First-principles data

We ran hybrid DFT (HSE06) on Ba4BO7 in P1 (middle pair) and found that its calculated widest gap near the Fermi level is 3.094 eV and its calculated gap between filled and empty levels is 0.654 eV.
We ran r²SCAN+D3(BJ) on cubic La2O3 in Ia-3 and found that its calculated widest gap near the Fermi level is 3.884 eV and its calculated gap between filled and empty levels is 3.884 eV. As measured, La2O3 (C-form, Ia-3) has an optical gap of 5.6 eV (film, onset of strong absorption, UV absorption edge).
When a neutral Ga interstitial in CsSnGaF6 in P1 (27-atom cell) is calculated with HSE12s, the calculated widest gap near the Fermi level is 1.564 eV, the calculated gap between filled and empty levels is 1.300 eV, the net spin moment of the cell is 1 μB and the largest spin moment on one atom is 0.105 μB.
We ran hybrid DFT (HSE06) on Ruddlesden-Popper Ba2ZrO4 in I4/mmm and found that its calculated widest gap near the Fermi level is 4.608 eV and its calculated gap between filled and empty levels is 4.608 eV.
We ran hybrid DFT (HSE06) on O substituting for S in a sheet of BiSF (14.3% O) and found that its calculated widest gap near the Fermi level is 2.732 eV and its calculated gap between filled and empty levels is 2.732 eV.
When the Pd_Ge defect in orthorhombic copper germanate (25% Pd) is calculated with DFT (PBEsol) (remark: not the ground state; doubtful: the cells may differ in a second way, such as a distortion that only some of them made, so their differences needn't come from the stated change), the calculated widest gap near the Fermi level is 0.506 eV and the calculated gap between filled and empty levels is 0.000 eV. In the lab, undoped CuGeO3 (orthorhombic chain germanate, Pmma) shows a band gap of 3.5 eV (optical absorption).
When the Bi_P defect in Cu3PSe4 (copper selenophosphate) in Pmn2_1 (1 in 4) is calculated with DFT (LDA), the calculated widest gap near the Fermi level is 0.314 eV and the calculated gap between filled and empty levels is 0.000 eV. Measurements on undoped Cu3PSe4 (Pmn21) find a band gap of 1.35 eV (optical band gap).
We ran hybrid DFT (HSE06) on the Na_Cd defect in Cu2CdGeS3Se in Cm (1 in 4) and found that its calculated widest gap near the Fermi level is 1.507 eV and its calculated gap between filled and empty levels is 0.000 eV.
When the S_O defect in La3O4At in P4/mmm (1 in 16) is calculated with hybrid DFT (HSE06), the calculated widest gap near the Fermi level is 3.091 eV and the calculated gap between filled and empty levels is 3.091 eV.
When Al substituting for Ge (site 1 of 2) in Ge3Si13 in P1 (1 in 6) is calculated with hybrid DFT (HSE06), the calculated widest gap near the Fermi level is 0.925 eV and the calculated gap between filled and empty levels is 0.000 eV.
When GaAlBAs3 in Pm is calculated with hybrid DFT (HSE06), the calculated widest gap near the Fermi level is 1.241 eV and the calculated gap between filled and empty levels is 1.241 eV.
We ran RS-DDH on the Pt_Li defect in LiSr3NbO6 in R-3c (1 in 4) and found that its calculated widest gap near the Fermi level is 3.190 eV, its calculated gap between filled and empty levels is 3.190 eV, its net spin moment of the cell is 1 μB and its largest spin moment on one atom is 0.681 μB.
When BaSn2O3 in Pca2_1 is calculated with r²SCAN0, the calculated widest gap near the Fermi level is 2.884 eV and the calculated gap between filled and empty levels is 2.884 eV.
When a neutral S vacancy (site 4 of 4) in HgZn5S4Se2 in P1 (24-atom cell) is calculated with HSEsol, the calculated widest gap near the Fermi level is 2.018 eV and the calculated gap between filled and empty levels is 2.018 eV.
When Pd substituting for Al in chalcopyrite AgAlS2 in I-42d (1 in 8) is calculated with DD-RSH-CAM (remark: doubtful), the calculated widest gap near the Fermi level is 1.680 eV. Experiment gives undoped AgAlS2 (chalcopyrite, I-42d) a band gap of 3.13 eV.
When Cd5ZnS4Se2 in Pmm2 is calculated with hybrid DFT (HSE06), the calculated widest gap near the Fermi level is 1.879 eV and the calculated gap between filled and empty levels is 1.879 eV.
When Sb substituting for As (site 3 of 4) in In2Al5P3As4 in R3m (1 in 12) is calculated with hybrid DFT (HSE06), the calculated widest gap near the Fermi level is 1.899 eV and the calculated gap between filled and empty levels is 1.899 eV.
We ran LC-ωPBE on the V_O^× defect (4-fold site) in SrPdPt2O6 in Cmmm (30-atom cell) and found that its calculated widest gap near the Fermi level is 4.788 eV and its calculated gap between filled and empty levels is 4.788 eV.
When La5AgSe8 in I-4 is calculated with rev-vdW-DF2, the calculated widest gap near the Fermi level is 1.397 eV and the calculated gap between filled and empty levels is 1.397 eV.
We ran DFT (r2SCAN) on the Sb_S defect (site 1 of 3) in Ba2HgS3 in Pnma (1 in 24) and found that its calculated widest gap near the Fermi level is 0.646 eV and its calculated gap between filled and empty levels is 0.646 eV.
When the V_Te^× defect (5-fold site) in Y2PbTe4 in P-1 (35-atom cell) is calculated with hybrid DFT (HSE06), the calculated widest gap near the Fermi level is 0.736 eV and the calculated gap between filled and empty levels is 0.496 eV.
We ran MN12-SX on GaAlSeS in P-3m1 and found that its calculated widest gap near the Fermi level is 2.021 eV and its calculated gap between filled and empty levels is 2.021 eV.
When the Br_Cl^× defect in CsAgBr2Cl in I4/mmm (30-atom cell) is calculated with DFT (PBEsol), the calculated widest gap near the Fermi level is 1.541 eV and the calculated gap between filled and empty levels is 0.000 eV.
When the V_O^× defect in Rb4IrO4 in I4/m (36-atom cell) is calculated with hybrid DFT (HSE06) (remark: not the ground state; doubtful), the calculated widest gap near the Fermi level is 0.549 eV.